First-principles data

compound  symmetry  system  experimental value  theory  remark  result
Ti2Rh4SiGe  Cmmm  -  -  HSE06  -  min. optical phonon freq. at Γ (imag. as negative) 14.60 cm-1
SrMg2H6  P4/mmm  -  -  MS2  -  volume 12.7 Å^3/atom
WIr2In  P4/mmm  -  -  PBEsol  without LO-TO splitting  top zone-centre optical mode 204 cm-1
Ta2NiIrPt2Zn2  C222  -1.6% (001) biaxial strain  -  r2SCAN  -  DOS within ~0.2 eV of E_F 0.568 states/eV per atom; energy difference ΔE with respect to the unstrained lattice 9.490 meV/atom; mean in-plane stress σ_∥ (positive = tensile) -6.657 GPa
RuSbTe  P21/c  at the lattice parameters of RuAsTe  -  r2SCAN  -  mean nearest-neighbor separation 2.517 angstrom; average distance from the Sb site to its 4 nearest neighbors 2.574 angstrom
Y2C electride  -  strained +4.5% in shear between [11-20] and [1-100]  -  r2SCAN  without LO-TO splitting  top zone-centre optical mode 410 cm-1
V2Mn3Si  R-3m  -  -  r2SCAN+rVV10  doubtful  formation energy -0.22 eV per atom
LiTaIrAl  F-43m  +4.5% (001) biaxial strain  -  HSE06  -  theoretical band gap 0.76 eV
Rb2CaThO4  P2/m  (010)-plane biaxial strain: +3.6%, cell clamped out of plane  -  PBEsol  -  ε(0) 20.4
HfTiInAl  P4mm  -  -  HSE06  -  compression modulus 111 GPa
InGaPAs  R3m  -1.5% biaxial strain in the (0001) plane  -  MS-B86bl  -  energy difference ΔE with respect to the unstrained lattice 4.719 meV/atom; mean in-plane stress σ_∥ (positive = tensile) -2.193 GPa
hexagonal CdS  -  -  CdS (F-43m): highest zone-centre phonon 246 cm⁻¹ (film, 4.1 nm, 100 K, in situ resonant Raman)  r2SCAN  without LO-TO splitting  top zone-centre optical mode 295 cm-1
Mg3CdS4  P-43m  -  -  PET-OMAD-S (machine-learned potential)  -  volume 23.1 Å^3/atom
Ba4Sr2Te5S  Cm  -  -  HSE06  -  density 4.864 g/cm³; mean nearest-neighbor separation 3.344 angstrom; unit-cell parameter a 25.08 angstrom; lattice parameter b 4.814 angstrom; cell length c 8.359 angstrom; lattice parameter β (conventional cell) 109.4 °
In2GaAl3P6  P-4m2  -  -  PBEsol  -  volume 21.9 Å^3/atom
WMoSi2  P-6m2  -  -  r2SCAN  -  phonon-limited basal-plane resistivity at 300 K 18.78 μΩ-cm; c-axis resistivity due to electron-phonon scattering at 300 K 12.88 μΩ-cm; λ_e-ph 0.229; electron mean free path at 300 K 11.83 nm